Computed values

Task: estimate the rVV10 result for In2Al4Se5S (space group Cm).
Answer: hole mass (harmonic mean over directions) 0.728 m_e, shear modulus (Hill average) 14.15 GPa, Young's modulus (Hill average) 36.14 GPa, highest zone-centre vibration of the computed cell 424.9 cm⁻¹, energy of mixing from InAl2S3 and InAl2Se3 in the C2/m structure -3.646 meV/atom and Poisson's ratio (Hill average) 0.277

Q: What does HSE06 give for tetragonal LiZn₂AlO₄ (space group I4̄2m)?
A: The volume is 11.0 Å³/atom.

Task: estimate the PBEsol+DMFT result for TiNiCo5 (space group P4/mmm).
Answer: largest lasting moment of a d shell in the paramagnet 0.868 μB, largest instantaneous moment of a d shell 1.629 μB and mass enhancement of the quasiparticles 2.358

Task: estimate the PET-MAD-S 1.6 (machine-learned potential) result for monoclinic Al₄NP₂As (space group Pm).
Answer: energy of formation -0.71 eV/atom

Task: estimate the PBEsol result for orthorhombic In₄GaAsP₄ (space group Imm2).
Answer: energy of formation -0.22 eV/atom

Q: What does PET-MAD-S 1.6 (machine-learned potential) give for NbTiSi (space group I4/mmm) (on the lattice of HfTiSi)?
A: The lowest optical phonon at the zone centre (negative if imaginary) is 103.2 cm⁻¹.

Q: What does PBEsol give for trigonal CsK₂Cl₃ (space group P3̄m1) (lattice parameters set to CsK₂Br₃ values) (remark: without LO-TO splitting)?
A: The top optical phonon is 148 cm-1.

Task: estimate the PBEsol result for orthorhombic ScGa₂N₃ (space group Cmc2₁).
Answer: energy of formation -0.94 eV/atom

Task: estimate the SevenNet-l3i5 (machine-learned potential) result for orthorhombic TaW₅ (space group Cmmm) (ε_[001] = -3.6%, uniaxial) (remark: without LO-TO splitting).
Answer: top optical phonon 198 cm-1

Q: What does r2SCAN give for rhombohedral VFe₂Ni (space group R3̄m) (lattice parameters set to MnFe₂Ni values) (remark: doubtful)?
A: The mean distance to the nearest neighbour is 2.517 Å and the mean distance from the V site to its 12 nearest neighbours is 2.626 Å.

Task: estimate the HSE06 result for B2 CoFe (space group Pm-3m) (+1.2% biaxial strain in the (110) plane).
Answer: theoretical band gap 0.00 eV
In the lab, unstrained CoFe (phase not stated) shows a band gap of 0 eV (metallic, no gap).

Task: estimate the PBEsol result for monoclinic Ca₂Sn₃O₈ (space group C2/m).
Answer: static permittivity 9.7

Task: estimate the HISS result for tetragonal Nb₂RuAg (space group P4/mmm).
Answer: bulk modulus 218 GPa

Task: estimate the optB88-vdW result for tetragonal ZrMoN (space group P4/nmm) (at p = 12 GPa).
Answer: volume 13.0 Å³/atom

Task: estimate the HSE06 result for tetragonal La₃YSc₄Sb₄ (space group I4mm) (under +5.4% shear between [001] and [100]).
Answer: theoretical band gap 0.00 eV

Q: What does LDA give for cubic FePd₇ (space group Fm3̄m)?
A: The net moment is 0.61 μB/atom.

Task: estimate the G0W0+BSE result for tetragonal Sn₃GeO₈ (space group P4̄m2) ((110) in-plane biaxial strain of -1%).
Answer: refractive index at 589 nm with excitons 1.953

Q: What does HSE06 give for ScAl2N3 (space group P3m1) (at 16 GPa)?
A: The theoretical band gap is 4.18 eV.

Q: What does PBEsol give for cubic ScAuIn (space group F4̄3m)?
A: The density of states within about 0.2 eV of the Fermi level is 1.131 states/eV per atom, the mean Fermi velocity is 2.669 10⁵ m/s, the shear modulus (Hill average) is 22.49 GPa, the Young's modulus (Hill average) is 62.43 GPa, the elastic constant C11 is 125.8 GPa and the elastic constant C12 is 76.64 GPa.

Task: estimate the PET-OMAD-S (machine-learned potential) result for tetragonal LaAgMgGa₄ (space group P4/mmm).
Answer: lowest optical phonon at the zone centre (negative if imaginary) 43.41 cm⁻¹

Q: What does r2SCAN give for Co2SnPb3 (space group Fmm2)?
A: The density is 11.87 g/cm³, the mean distance to the nearest neighbour is 2.786 Å, the lattice constant a is 5.616 Å, the lattice constant b is 9.162 Å, the lattice constant c is 9.337 Å and the mean distance from Sn to its 15 nearest neighbours is 3.247 Å.

Task: estimate the GAM result for CuGaC4P2N2 (space group Cmm2).
Answer: theoretical band gap 2.99 eV

Q: What does r2SCAN give for cubic WIrTiAl (space group F4̄3m) (remark: without LO-TO splitting)?
A: The top optical phonon is 328 cm-1.

Q: What does PET-OMat-S (machine-learned potential) give for rhombohedral zinc monoselenide (space group R3m) ((0001) in-plane biaxial strain of +1%)?
A: The volume is 24.0 Å³/atom.
Measurements on unstrained ZnSe (F-43m) find a volume of 22.76 Å³/atom (diffraction).

Q: What does HSE06 give for rhombohedral Cd₂Pb₂SeTe₃ (space group R3m)?
A: The volume is 39.2 Å³/atom.

Q: What does HSE06 give for orthorhombic InAl₂P₂N (space group Imm2)?
A: The theoretical band gap is 1.77 eV.

Task: estimate the PET-OMat-S (machine-learned potential) result for rhombohedral PbSn₄Te₅ (space group R3̄m) (remark: without LO-TO splitting).
Answer: top optical phonon 137 cm-1

Q: What does r2SCAN give for tetragonal Cu₂ZnHfS₄ (space group I4̄2m) (remark: doubtful)?
A: The hole mass (harmonic mean over directions) is 1.795 m_e.

Task: estimate the PET-OMAD-S (machine-learned potential) result for In5B2Sb3As4 (space group R3m).
Answer: bulk modulus 56 GPa

Task: estimate the r2SCAN0 result for tetragonal NaSbW₂O₈ (space group I4̄).
Answer: theoretical band gap 4.22 eV

Task: estimate the PBEsol result for LiAgPb2I6 (space group R3) (at 8 GPa) (remark: without LO-TO splitting).
Answer: top optical phonon 348 cm-1

Task: estimate the LDA result for tetragonal Rb₂HgGeSe₄ (space group I4̄2m).
Answer: theoretical band gap 1.37 eV